Compound, Space group, Case, Theory, Bulk modulus [GPa], measured
PbMgSSe, R3m, -, DFT (PBE), 37, -
Fe, Im-3m, started as bcc, MEAM (force field), 173, bulk modulus 168.3 GPa (bcc)
MnNi2, P-3m1, -, MEAM (force field), 165, -
Co2P, Fm-3m, -, DFT-LDA, 265, -
cubic perovskite cesium trichlorocuprate(II), -, -, PET-OMat-S (machine-learned potential), 36, "CsCuCl3 (distorted hexagonal perovskite, P6522): bulk modulus 17 GPa (300 K, synchrotron powder XRD in diamond anvil cell)"
HfTiVN₃, P3̄m1, ordered P3̄m1 structure with 33% unlike-atom pairs, SevenNet-l3i5 (machine-learned potential), 270, -
3C-silicon carbide, -, -, PBE+D3, 218, bulk modulus 225 GPa (cubic)
B2 SiRu, -, -, rev-vdW-DF2, 260, -
Pd (palladium), -, -, DFT (PBE), 172, bulk modulus 180 GPa (fcc)
AuPd3Sn4, C2/m, -, MACE-MPA-0 (machine-learned potential), 86, -
Ga₂AlAs₃, P3m1, -, PET-MAD-S 1.6 (machine-learned potential), 65, -
HP3-silicon disulfide, -, -, DFT-LDA, 35, -
InAlO₃, R3, -, SevenNet-l3i5 (machine-learned potential), 154, -
Cu₂SnWO₆, R3̄, -, PET-OMat-S (machine-learned potential), 177, -
In₂GaAl₃N₆, Cm, -, PET-MAD-S 1.6+D3(BJ) (machine-learned potential), 186, -
PtCo₃Ge₂Si₂, Amm2, -, MACE-MPA-0 (machine-learned potential), 152, -